Simulation summary

Q: What does DFT-PBEsol give for monoclinic In2GaAlO6 (space group Cm, #8)?
A: The volume is 12 Å³/atom.

Experimentally, unstrained PbGeO3 (R-3) has a volume of 17.08 Å³/atom (293 K, diffraction).
Q: What does SCAN give for cubic perovskite PbGeO3 (ε_[001] = +1%, uniaxial)?
A: The volume is 11 Å³/atom.

Task: estimate the rev-vdW-DF2 result for hexagonal Pb2SiC (space group P-6m2, #187).
Answer: volume 27 Å³/atom

Measurements on Li2AuSn (F-43m) at ambient pressure find a volume of 16.68 Å³/atom (diffraction).
Q: What does PBEsol+D3(BJ) give for cubic Li2AuSn (space group F-43m, #216) (pressurized to 4.5 GPa)?
A: The volume is 15 Å³/atom.

Q: What does DFT-PBE give for cubic Mg3SnO4 (space group Pm-3m, #221)?
A: The volume is 12 Å³/atom.

When unstrained SiH (P-3m1) is measured, the volume is 17.15 Å³/atom (diffraction).
Q: What does r²SCAN+D3(BJ) give for trigonal SiH (space group P-3m1, #164) ((0001) plane strained biaxially by -1%)?
A: The volume is 16 Å³/atom.

Task: estimate the DFT-PBE result for tetragonal ordered Hf0.75Zr0.25O2 (space group P-4m2, #115).
Answer: volume 11 Å³/atom

Q: What does DFT-PBEsol give for CsPbIF2 (space group P4/mmm)?
A: The volume is 32 Å³/atom.

Q: What does MACE-MPA-0 (machine-learned potential) give for rhombohedral CdZn5S6 (space group R3m, #160)?
A: The volume is 21 Å³/atom.

Experiment gives NaBr (Fm-3m) a volume of 26.64 Å³/atom (diffraction).
Task: estimate the SCAN result for B1 NaBr.
Answer: volume 26 Å³/atom

Task: estimate the DFT-PBEsol result for cubic perovskite CsCdF3 (space group Pm-3m, #221) ((001) plane strained biaxially by +1%).
Answer: volume 18 Å³/atom

Experimentally, unstrained WB2 (P63/mmc) has a volume of 8.91 Å³/atom (diffraction).
Task: estimate the DFT-PBE result for hP12-WB2 ((10-10) plane strained biaxially by -0.8%).
Answer: volume 9 Å³/atom

Q: What does DFT-PBE give for trigonal TiTaCN (space group P3m1, #156)?
A: The volume is 11 Å³/atom.

Task: estimate the MACE-MPA-0 (machine-learned potential) result for tetragonal Ba2TiPbO6 (space group P4/mmm, #123).
Answer: volume 15 Å³/atom

Task: estimate the DFT-PBEsol result for PbTi2ZrO6 (space group P4/mmm).
Answer: volume 12 Å³/atom

Task: estimate the DFT (r2SCAN) result for tetragonal Ga4PBi2Sb (space group I-42m, #121).
Answer: volume 28 Å³/atom